Computed values

Task: estimate the PET-OMat-S (machine-learned potential) result for VFe7B4 (vanadium iron boride) (Cmm2) (remark: without LO-TO splitting).
Answer: ω_max(Γ) 623 cm-1

Task: estimate the EAM (force field) result for NiAg3 intermetallic (Pmm2) (remark: without LO-TO splitting).
Answer: ω_max(Γ) 191 cm-1

Q: What does WC give for hcp Ru (P63/mmc) (-1.2% biaxial strain in the (11-20) plane) (remark: without LO-TO splitting)?
A: The ω_max(Γ) is 287 cm-1.

Task: estimate the PET-OMat-S (machine-learned potential) result for Mn3Ge (manganese germanide) (Pm-3m) (fixed Ni3Ge cell) (remark: without LO-TO splitting).
Answer: ω_max(Γ) 328 cm-1

Q: What does PET-OMat-S (machine-learned potential) give for gamma-AlTi (remark: without LO-TO splitting)?
A: The ω_max(Γ) is 290 cm-1.

Task: estimate the PET-OMat-S (machine-learned potential) result for WMoAl10 intermetallic (P312) (remark: without LO-TO splitting).
Answer: ω_max(Γ) 392 cm-1

Task: estimate the PBE+D3(BJ) result for 1T-IrTe2 (remark: without LO-TO splitting).
Answer: ω_max(Γ) 177 cm-1

Task: estimate the DFT-PBEsol result for CSi3 (P-4m2) (remark: without LO-TO splitting).
Answer: ω_max(Γ) 625 cm-1

Task: estimate the PBE+D3(BJ) result for 1T-PtSe2 (P-3m1) (under biaxial strain of +2.4% in the (0001) plane) (remark: without LO-TO splitting).
Answer: ω_max(Γ) 210 cm-1

Q: What does GFN1-xTB (tight binding) give for SiGe7 (P3m1) (remark: without LO-TO splitting)?
A: The ω_max(Γ) is 316 cm-1.

Task: estimate the Stillinger-Weber (force field) result for Hg5Se2Te3 (I-4m2) (remark: without LO-TO splitting).
Answer: ω_max(Γ) 204 cm-1

Q: What does DFT-r2SCAN give for cuprite-type Ag2O (applied [001]–[110] shear of +2.4%) (remark: without LO-TO splitting)?
A: The ω_max(Γ) is 553 cm-1.
In the lab, unstrained Ag2O (Pn-3m) shows a highest zone-centre phonon of 540 cm⁻¹ (powder, 300 K, far-infrared absorption).

Task: estimate the PET-MAD-S 1.6 (machine-learned potential) result for SnSb2S2Te2 (I-4m2) (remark: without LO-TO splitting).
Answer: ω_max(Γ) 224 cm-1

Q: What does PET-OMAD-S (machine-learned potential) give for Bi3Sb (R3m) (remark: without LO-TO splitting)?
A: The ω_max(Γ) is 128 cm-1.

Task: estimate the GFN1-xTB (tight binding) result for W3NbS4Se4 (Pm) (remark: without LO-TO splitting).
Answer: ω_max(Γ) 399 cm-1

Q: What does PET-OMat-S (machine-learned potential) give for AgLu2Ge2 (P4/mbm) (remark: without LO-TO splitting)?
A: The ω_max(Γ) is 235 cm-1.

Task: estimate the PET-MAD-S 1.6 (machine-learned potential) result for Na2AgScF6 (sodium silver scandium fluoride) (Fm-3m) (remark: without LO-TO splitting).
Answer: ω_max(Γ) 570 cm-1

Task: estimate the DFT-r2SCAN result for ScIn2AlN4 (Cmmm) (remark: without LO-TO splitting).
Answer: ω_max(Γ) 668 cm-1

Task: estimate the SevenNet-0 (machine-learned potential) result for Co3Ni4Ag intermetallic (P2/m) (remark: without LO-TO splitting).
Answer: ω_max(Γ) 257 cm-1

Q: What does SevenNet-0 (machine-learned potential) give for LaCa2SiP (P4mm) (remark: without LO-TO splitting)?
A: The ω_max(Γ) is 300 cm-1.

Q: What does DFT-PBE give for TaSi (tantalum silicide) (Cmmm) (remark: without LO-TO splitting)?
A: The ω_max(Γ) is 389 cm-1.

Task: estimate the DFT-PBEsol result for FeNiTe2 (iron nickel telluride) (P-3m1) (remark: without LO-TO splitting).
Answer: ω_max(Γ) 229 cm-1

Task: estimate the DFT-PBEsol result for CsCl-type RhTi (remark: without LO-TO splitting).
Answer: ω_max(Γ) 194 cm-1

Task: estimate the PBE+D3(BJ) result for ZrTiS4 (zirconium titanium sulfide) (P-3m1) (remark: without LO-TO splitting).
Answer: ω_max(Γ) 368 cm-1